{"compound": "La2AgPbSi2", "space_group": "Imm2, no. 44", "method": "optB88-vdW", "density of states within about 0.2 eV of the Fermi energy [states/eV per atom]": 0.535}
{"compound": "TiRuPb", "space_group": "P-62m", "system": "at 2 GPa", "method": "PW91", "density of states within about 0.2 eV of the Fermi energy [states/eV per atom]": 0.652}
{"compound": "CuGaSeTe", "space_group": "P-6m2, no. 187", "method": "LDA", "density of states within about 0.2 eV of the Fermi energy [states/eV per atom]": 0.221}
{"compound": "AgCu2Sn", "space_group": "Pmm2, no. 25", "method": "r2SCAN", "density of states within about 0.2 eV of the Fermi energy [states/eV per atom]": 0.266}
{"compound": "nickel monoarsenide", "space_group": "P63/mmc, no. 194", "system": "initialized in the wurtzite phase", "method": "r2SCAN", "remark": "doubtful", "density of states within about 0.2 eV of the Fermi energy [states/eV per atom]": 0.695, "⟨vF⟩ [10⁵ m/s]": 5.551}
{"compound": "TaVF", "space_group": "Cm, no. 8", "method": "LDA", "density of states within about 0.2 eV of the Fermi energy [states/eV per atom]": 0.519, "⟨vF⟩ [10⁵ m/s]": 3.700}
{"compound": "rock-salt columbium carbide", "method": "RPBE", "density of states within about 0.2 eV of the Fermi energy [states/eV per atom]": 0.376, "⟨vF⟩ [10⁵ m/s]": 7.951}
{"compound": "NiAs-type SnCu", "system": "+0.5% axial strain in the [0001] direction", "method": "r2SCAN", "density of states within about 0.2 eV of the Fermi energy [states/eV per atom]": 0.301, "⟨vF⟩ [10⁵ m/s]": 11.67, "ΔE vs. the undeformed cell [meV atom⁻¹]": 0.250, "σ_uniaxial (tensile > 0) [GPa]": 0.761}
{"compound": "ZrMoGeSi3", "space_group": "Amm2, no. 38", "system": "-0.75% axial strain in the [100] direction", "method": "PBE", "density of states within about 0.2 eV of the Fermi energy [states/eV per atom]": 0.396}
{"compound": "PdPb2", "space_group": "I4/mcm, no. 140", "method": "r2SCAN", "density of states within about 0.2 eV of the Fermi energy [states/eV per atom]": 0.482}
{"compound": "Fe2CoNi", "space_group": "Pmmm, no. 47", "system": "biaxially strained by -1% in the (001) plane", "method": "LDA", "density of states within about 0.2 eV of the Fermi energy [states/eV per atom]": 1.621, "⟨vF⟩ [10⁵ m/s]": 2.039, "degree of spin polarisation around EF [%]": 33.50, "largest atomic spin magnetic moment [μB]": 1.643, "ΔE vs. the undeformed cell [meV atom⁻¹]": 3.636, "⟨σ∥⟩ (tension positive) [GPa]": -5.681}
{"compound": "Mo2TaN3", "space_group": "P-3m1, no. 164", "system": "P = 1.5 GPa", "method": "PBE", "density of states within about 0.2 eV of the Fermi energy [states/eV per atom]": 0.561}
{"compound": "VSiC2", "space_group": "P63mc", "system": "-2.25% uniaxial strain along [1-100], other dimensions held", "method": "r²SCAN+rVV10", "density of states within about 0.2 eV of the Fermi energy [states/eV per atom]": 0.456}
{"compound": "NiAuSn8", "space_group": "C222, no. 21", "system": "(001) plane strained biaxially by +2%, remaining dimensions unchanged", "method": "r2SCAN", "density of states within about 0.2 eV of the Fermi energy [states/eV per atom]": 0.406, "⟨σ∥⟩ (tension positive) [GPa]": 2.575}
{"compound": "MoReS4", "space_group": "P-6m2", "method": "vdW-DF-C09", "density of states within about 0.2 eV of the Fermi energy [states/eV per atom]": 0.600}
{"compound": "Ni3Ag3Ga2", "space_group": "Pmmm, no. 47", "method": "RPBE", "density of states within about 0.2 eV of the Fermi energy [states/eV per atom]": 0.438}
{"compound": "Ca2Pb3Sn3", "space_group": "P-4m2, no. 115", "system": "biaxially strained by -1.5% in the (001) plane", "method": "PBEsol", "remark": "doubtful", "density of states within about 0.2 eV of the Fermi energy [states/eV per atom]": 0.445}
{"compound": "Ag3Zn3Sn2", "space_group": "Pmm2, no. 25", "method": "PBE", "remark": "doubtful", "density of states within about 0.2 eV of the Fermi energy [states/eV per atom]": 0.336}
{"compound": "SiSbI", "space_group": "P3m1", "method": "rev-vdW-DF2", "density of states within about 0.2 eV of the Fermi energy [states/eV per atom]": 0.469, "⟨vF⟩ [10⁵ m/s]": 5.597}
{"compound": "TaWTi2Si4", "space_group": "Pmm2, no. 25", "system": "biaxially strained by -1% in the (100) plane", "method": "PBEsol", "density of states within about 0.2 eV of the Fermi energy [states/eV per atom]": 0.440, "ΔE vs. the undeformed cell [meV atom⁻¹]": 2.528, "⟨σ∥⟩ (tension positive) [GPa]": -2.554}
{"compound": "CuSnO2", "space_group": "P4mm, no. 99", "method": "r²SCAN+rVV10", "remark": "doubtful", "density of states within about 0.2 eV of the Fermi energy [states/eV per atom]": 0.243}
{"compound": "rock-salt platinum monohydride", "method": "revPBE", "density of states within about 0.2 eV of the Fermi energy [states/eV per atom]": 0.274, "⟨vF⟩ [10⁵ m/s]": 7.073}
{"compound": "Ru3Pt", "space_group": "Pmm2, no. 25", "method": "r2SCAN", "density of states within about 0.2 eV of the Fermi energy [states/eV per atom]": 1.064, "⟨vF⟩ [10⁵ m/s]": 3.899}
{"compound": "NbTiO4", "space_group": "P4/mmm, no. 123", "system": "uniaxial [001] strain of +1.6%, laterally clamped", "method": "PBEsol", "density of states within about 0.2 eV of the Fermi energy [states/eV per atom]": 0.640, "degree of spin polarisation around EF [%]": 92.69, "largest atomic spin magnetic moment [μB]": 0.381, "ΔE vs. the undeformed cell [meV atom⁻¹]": 4.230, "σ_uniaxial (tensile > 0) [GPa]": 8.785}
{"compound": "ZrTaMoSi6", "space_group": "P2, no. 3", "method": "PBEsol", "density of states within about 0.2 eV of the Fermi energy [states/eV per atom]": 0.303}
{"compound": "Co3Ni3PdZn", "space_group": "P4mm, no. 99", "system": "biaxially strained by -1.5% in the (110) plane", "method": "LDA", "density of states within about 0.2 eV of the Fermi energy [states/eV per atom]": 1.231, "degree of spin polarisation around EF [%]": -71.80, "largest atomic spin magnetic moment [μB]": 1.668}
{"compound": "CoCu2Al", "space_group": "P4mm", "method": "PBEsol", "density of states within about 0.2 eV of the Fermi energy [states/eV per atom]": 0.508, "⟨vF⟩ [10⁵ m/s]": 3.628, "degree of spin polarisation around EF [%]": 10.35, "largest atomic spin magnetic moment [μB]": 0.223}
{"compound": "PdNi2", "space_group": "Immm, no. 71", "method": "rSCAN", "density of states within about 0.2 eV of the Fermi energy [states/eV per atom]": 1.339, "⟨vF⟩ [10⁵ m/s]": 2.736, "degree of spin polarisation around EF [%]": -79.25, "largest atomic spin magnetic moment [μB]": 0.853}
{"compound": "BiTe", "space_group": "Fm-3m", "method": "TPSS", "density of states within about 0.2 eV of the Fermi energy [states/eV per atom]": 0.830}
{"compound": "NaSn3", "space_group": "Pm-3m, no. 221", "method": "r2SCAN", "remark": "doubtful", "density of states within about 0.2 eV of the Fermi energy [states/eV per atom]": 0.424, "⟨vF⟩ [10⁵ m/s]": 7.500}
{"compound": "VAu4", "space_group": "I4/m", "system": "-2.4% biaxial strain in the (110) plane", "experiment": "unstrained VAu4 (I4/m): ordered moment = 1 μB (for V, pulsed-field magnetization)", "method": "PBE", "density of states within about 0.2 eV of the Fermi energy [states/eV per atom]": 0.890, "degree of spin polarisation around EF [%]": 67.50, "largest atomic spin magnetic moment [μB]": 1.826, "⟨σ∥⟩ (tension positive) [GPa]": -3.520}
{"compound": "δ-hafnium(III) nitride", "method": "AM05", "density of states within about 0.2 eV of the Fermi energy [states/eV per atom]": 0.301, "⟨vF⟩ [10⁵ m/s]": 10.98}